Simulation summary

HSE06 run on Sn2Se [P63/mmc] finished: lowest optical phonon at the zone centre (negative if imaginary) = -58.43 cm⁻¹
PET-OMat-S (machine-learned potential) run on HfZrTi2Si4 [Pm] finished: shear modulus (Hill average) = 89.21 GPa, Young's modulus (Hill average) = 221.9 GPa, Poisson's ratio (Hill average) = 0.244, longitudinal speed of sound in a polycrystal = 6.561 km/s, transverse speed of sound in a polycrystal = 3.820 km/s, elastic Debye temperature = 498.4 K
SOGGA run on Pd4Ni [C2/m] (remark: doubtful) finished: magnetic moment = 0.44 μB/atom
PET-OMat-S (machine-learned potential) run on PtPdCd [C2/m] finished: bulk modulus = 146 GPa
r2SCAN+D3(BJ) run on Ga6Se5S [P3m1], at 3 GPa finished: volume = 22.2 Å³/atom
PBEsol run on LiMgBN2 [I-4m2] finished: volume = 12.6 Å³/atom
HSE06 run on GaAuBi2 [R3m], at 1.5 GPa finished: calculated band gap = 0.00 eV
PBEsol run on BaPdZn2 [R-3m], +1.2% biaxial strain in the (0001) plane finished: volume = 23.7 Å³/atom
r2SCAN run on Ba2La2Ag2SeS5 [Cm], on the lattice of Sr2La2Ag2SeS5 finished: calculated smallest direct gap = 1.357 eV
HSE06+D3 run on H5NF2 [Imm2] finished: calculated smallest direct gap = 9.046 eV
PET-OMat-S (machine-learned potential) run on Sr2MgSb2 [Cmc21] finished: volume = 34.7 Å³/atom
HSE06 run on TiTa2Al4 [I4/mmm] finished: shear modulus (Hill average) = 94.87 GPa, Young's modulus (Hill average) = 232.5 GPa, elastic constant C11 = 233.9 GPa, elastic constant C12 = 107.1 GPa, elastic constant C13 = 77.85 GPa, elastic constant C33 = 276.3 GPa
r2SCAN run on HfZrAu2Al2 [Amm2] (remark: doubtful: the cells may differ in a second way, such as a distortion that only some of them made, so their differences needn't come from the stated change) finished: lattice constant a = 3.405 Å, lattice constant b = 4.336 Å, lattice constant c = 7.505 Å, mean distance to the nearest neighbour = 2.663 Å
r2SCAN run on NbRu4Zn2Ge [P4/mmm] finished: volume = 13.9 Å³/atom
PBEsol run on In2S3 [C2/m], +3% biaxial strain in the (001) plane, other dimensions held (remark: without LO-TO splitting) finished: highest zone-center phonon = 293 cm-1 [experiment: unstrained In2S3 (tetragonal defect spinel, I41/amd): highest zone-centre phonon 367 cm⁻¹ (Raman scattering)]
LDA run on SrTiF6 [R-3m] finished: mean electronic relative permittivity = 2.696, long-wavelength refractive index (mean over directions) = 1.642, birefringence (extraordinary less ordinary index) = 0.046
r2SCAN run on Mg2Ga2O5 [R3m] (remark: doubtful) finished: hole mass (harmonic mean over directions) = 2.950 m_e
MACE-MPA-0 (machine-learned potential) run on CdZr3N [Pmmm] (remark: without LO-TO splitting) finished: highest zone-center phonon = 468 cm-1
PBEsol run on Ba3Sc2Cu2O5Se2 [I4/mmm], on the lattice of Ba3Sc2Cu2O5S2 finished: lowest optical phonon at the zone centre (negative if imaginary) = 25.40 cm⁻¹
HSE06 run on Ti2TaCu3 [P2/m] finished: formation energy = 0.10 eV/atom
SevenNet-l3i5 (machine-learned potential) run on Hf2TaTi3N6 [R32] finished: bulk modulus = 300 GPa
PBEsol run on PtRhIn2 [P4/mmm] finished: volume = 16.8 Å³/atom
LDA run on SnGe3Si6 [I-4m2] finished: bulk modulus = 83 GPa
PBEsol run on Mg2BN2Br [C2/c] finished: volume = 15.3 Å³/atom